Compound & Symmetry & Case & experiment & Functional & Remark & Result \\
\hline
nickeline (NiAs) & P6$_{3}$/mmc & (11$\bar{2}$0) surface, film 5.5 angstroms in thickness & - & GGA-PBEsol & - & work function 4.92 eV \\
O-form P$_{2}$O$_{5}$ & - & - & P2O5 (amorphous): optical gap 8.6 eV (UV absorption edge) & HSE06@PBE & - & calculated largest energy gap near the Fermi level 7.602 eV; calculated HOMO-LUMO gap 7.602 eV \\
In2GeSiO7 & Cm & - & - & GGA-PBE & doubtful: it includes the strain energy of another functional's geometry & E$_{form}$ -1.88 eV atom⁻¹ \\
Al$_{2}$PAs & Pmn2$_{1}$ & - & - & GFN1-xTB (tight binding) & - & G$_{H}$ 33.44 GPa; Young's modulus E in the Hill approximation 86.34 GPa; highest Γ-point phonon frequency of the simulation cell 405.8 cm^-1 \\
GaInN$_{2}$ & C2/m & - & - & GGA-PBE & doubtful & hole effective mass (harmonic mean over directions) 0.617 m0 \\
BaPbH6 & R-3m & (11-20) surface, 7.2 Å film & - & GGA-PBEsol & - & surface formation energy 0.24 J m⁻² \\
InAl2BSb4 & R3m & (11-20) surface, 8.4 Å film & - & DFT-LDA & - & conduction band minimum below the vacuum level 4.32 eV \\
Ru$_{2}$P & Pnma & - & - & GGA-PBE & doubtful: it includes the strain energy of another functional's geometry & E$_{form}$ -0.39 eV atom⁻¹ \\
TiSi & - & thin film exposing the (100) face, ≈7-Å-thick layer & - & r²SCAN & - & density of states within about 0.2 eV of the Fermi energy 0.587 states/eV per atom \\
SnLiMg(110) slab & F$\bar{4}$3m & film 9.0 angstroms in thickness & - & GGA-PBEsol & - & surface formation energy 0.47 J m⁻² \\
AgO & P4$_{2}$/mmc & - & - & GGA-PBE & - & lattice parameter a 3.297 Å; cell parameter along the c axis 5.548 Å \\
LiPdGaCl6 & P-31c & Ge substituting for Ga, 1 in 4 & - & GGA-PBEsol & - & substitutional energy 0.84 eV \\
alpha-PbO2-type TiO$_{2}$ & - & - & TiO2 (Pbcn): optical gap 3.18 eV (nanostructure, roughly, taken as an indirect gap, at an unstated temperature, by EELS and diffuse reflectance, on a nanocrystalline powder) & GGA-PBEsol & - & calculated bandgap 2.65 eV \\
Cr$_{2}$VTiO$_{4}$Cl$_{4}$ & - & 2D sheet & - & GGA-PBEsol & doubtful & work function 4.85 eV \\
YTeF & P4/nmm & (100) surface, 8.1 Å film & - & GGA-PBE & - & ionization potential (IP) 4.94 eV \\
Pd$_{3}$Pt$_{2}$ & C2/m & - & - & DFT-LDA & - & mean atomic volume 14.4 Å³ per atom \\